Computed values

Formula; Symmetry; Case; Functional; Remark; Theoretical band gap [eV]; expt.
C8H20Cu2I2N4S4; #2; (010) plane strained biaxially by +1.5%, remaining dimensions unchanged; rVV10; doubtful: the cell isn't fully relaxed; 1.92; -
Co3 N1 Rh1; #221; -; r2SCAN+SOC; -; 0.00; -
In7PAs4Sb2; R3m; -; r2SCAN+D3(BJ)-ATM; -; 0.00; -
Pb2 S1 Se2 Sn2 Te1; #8; -; r2SCAN-L; -; 0.69; -
krypton; #194; -; r2SCAN+D3(BJ); -; 8.04; Kr (solid): band gap 11.6 eV (between occupied and unoccupied single-particle bands)
Br6 Cs2 Np1; #225; -; mTASK; "not the ground state; doubtful"; 0.00; -
Al1 Co4 W1; #216; -; GGA-PBEsol; -; 0.00; -
molybdenum(VI) oxide-II; #11; shear strain of +3% between the [100] and [010] directions; B1WC; -; 3.16; unstrained MoO3 (orthorhombic layered, Pnma): band gap 3.0 eV
SrScS2; R-3m; -; MS2; -; 0.00; -
Be3 Pb3 S2 Se4; #8; uniaxially strained by -1.5% along [010]; HSE06; -; 1.58; -
AlO; Imm2; -; HSE06; -; 3.13; -
Al1 Ga4 In3 N8; #6; -; LDA; -; 0.77; -
famatinite (Cu3SbS4); -; +1% [001] uniaxial strain, lateral dimensions fixed; r²SCAN; -; 0.00; unstrained Cu3SbS4 (famatinite, I-42m): band gap 0.74 eV (298 K)
Fe4 S5; #63; -; HSE06; -; 0.00; -
F6 Hg3 S2 Si1; #164; -; r2SCAN+D3(BJ); -; 3.41; -
Cu2 Hg1 S2 Se1 Si1 Te1; #8; uniaxially strained by +3% along [001]; HSE06; -; 1.15; -
F1 Mg6 N1 Si1 Sn1; #216; uniaxially strained by -2.4% along [111]; HSE06; -; 0.00; -
Ga5 Ru1 U1; #123; shear strain of +2.4% between the [110] and [001] directions; GGA-PBEsol; not the ground state; 0.00; -
K1 S4 Sc1 Sn1; #74; -; r²SCAN; -; 0.58; -
Al4 Sb2 Se1 Sn1; #121; -; GGA-PBEsol; -; 0.87; -
C12H4Sb2Se2; #2; -; HSE06+D3(BJ); -; 0.00; -
Cr1 Cs1 S7 Sb2; #5; ferromagnetic alignment; HSE06; doubtful: the step to a band edge, which was taken from another method's bands, may not hold here; 2.12; -
Ge1 La4 Si3; #25; -; GGA-PBEsol; -; 0.00; -
Ca2 N2 Ni1; #12; -; PBEsol+DMFT; -; 0.00; -